DFT results

Task: estimate the r²SCAN result for Ca3WO6 (space group R-3).
Answer: mass density 4.79 g/cm³, energy above the lowest-energy combination of other phases -54 meV per atom and E_coh 6.19 eV/atom

Q: What does r2SCAN+D4 give for ordered Hg0.75Zn0.25Cl (space group C2/m)?
A: The calculated electronic band gap is 1.95 eV.

Task: estimate the r²SCAN result for Th3Mn2Fe5Co2 (space group C2/m).
Answer: site magnetic moment (max.) 3.52 μ_B, magnetic polarization J 0.00 T, unsigned degree of spin polarisation at EF 0.0 % and E(lowest non-FM order) − E(FM) -24 meV per magnetic atom

Q: What does HSE06+D3 give for CuHgTeI (space group Pmma)?
A: The net magnetic moment μ is 0.00 μB per atom.

Q: What does r2SCAN+U give for VO2 (space group P2_1/c)?
A: The mass density is 4.16 g/cm³.
As measured, it has a density of 4.65 g/cm³ (specific gravity).

Q: What does PBE give for AgVO3 (space group C2/m) (spin-unpolarized)?
A: The calculated smallest direct gap is 2.47 eV.

Q: What does r²SCAN give for Mn2CoPdN (space group P4/mmm)?
A: The net magnetic moment μ is 1.90 μB per atom.

Q: What does r²SCAN give for CoMn2O6 (space group P42/mnm)?
A: The calculated smallest direct gap is 0.44 eV.

Task: estimate the r²SCAN result for MnTiF5 (space group P-1).
Answer: net magnetic moment μ 0.00 μB per atom

Task: estimate the r2SCAN+rVV10 result for Cu2ZnSnS4 (space group Pc).
Answer: E_f -0.57 eV/atom
Experiment gives Cu2ZnSnS4 (I-4) a formation enthalpy of -468 kJ/mol, or -0.606 eV per atom (at 298 K, by reaction calorimetry from simple sulphides).

Task: estimate the r²SCAN result for RbNaZrF6 (space group Immm).
Answer: net magnetic moment μ 0.00 μB per atom

Q: What does r2SCAN+rVV10 give for RbNbBr3 (space group P6_3/mmc)?
A: The volume per atom is 29.9 Å^3/atom.

Q: What does r²SCAN give for Li2Ba3O4 (space group C2/c)?
A: The net magnetic moment μ is 0.00 μB per atom.

Q: What does r2SCAN+D4 give for GeAs (space group Cm)?
A: The net magnetic moment μ is 0.00 μB per atom.

Q: What does r2SCAN+U fit to orders give for K2Co2O5 (space group C2/c) (transition: Néel)?
A: The Weiss temperature θ from a fit to spin-configuration energies is -1953 K, the magnon bandwidth W from a fit to the energies of magnetic configurations is 192 meV and the magnon speed from a fit to the energies of magnetic configurations is 67.9 km s⁻¹.

Task: estimate the HSE06 result for rock-salt MgS.
Answer: calculated smallest direct gap 4.86 eV and mass density 2.67 g/cm³
As measured, it has a density of 2.68 g/cm³ (pycnometry).

Q: What does r2SCAN+rVV10 give for K2AgSb (space group Cmcm)?
A: The mass density is 3.83 g/cm³, the energy above the lowest-energy combination of other phases is -25 meV per atom and the E_coh is 2.43 eV/atom.

Q: What does r²SCAN give for Li5EuS4 (space group R-3m)?
A: The volume per atom is 18.6 Å^3/atom.

Task: estimate the vdW-DF3-opt2 result for La3Te2I2 (space group R-3m).
Answer: volume per atom 36.4 Å^3/atom

Q: What does r²SCAN give for W2RuRhB2 (space group Amm2)?
A: The E_f is -0.19 eV/atom.

Task: estimate the PBEsol, harmonic result for K4Ti2Ta2O11 (space group Cm) (element: Ti).
Answer: minimum PBEsol ω_opt at Γ (< 0 if imaginary) -10 cm^-1, PBEsol maximum zone-center phonon frequency without the nonanalytic term 921 cm^-1, minimum phonon wavenumber over wave vectors that double the unit cell (DFT-PBEsol, negative when imaginary) 24 cm^-1 and PBEsol highest phonon frequency ω_max 966 cm^-1

Q: What does r2SCAN+rVV10 give for NaTlTeSe2 (space group Cmc21)?
A: The mass density is 6.04 g/cm³, the energy above the lowest-energy combination of other phases is 45 meV per atom and the E_coh is 2.82 eV/atom.

Task: estimate the r2SCAN+U result for Co3F10 (space group P-1).
Answer: site magnetic moment (max.) 3.09 μ_B, magnetic polarization J 0.07 T and E(lowest non-FM order) − E(FM) -68 meV per magnetic atom

Task: estimate the r²SCAN result for RbNaTa2O6 (space group P4/mmm).
Answer: volume per atom 12.7 Å^3/atom